LiF (space group #225)
functional: r2SCAN+rVV10
remark: without LO-TO splitting
top zone-centre optical mode: 331 cm^-1
experimental value: highest zone-centre phonon = 305.2 cm⁻¹

Na₄B₂O₅ (space group #15)
functional: r²SCAN
remark: without LO-TO splitting
top zone-centre optical mode: 1387 cm^-1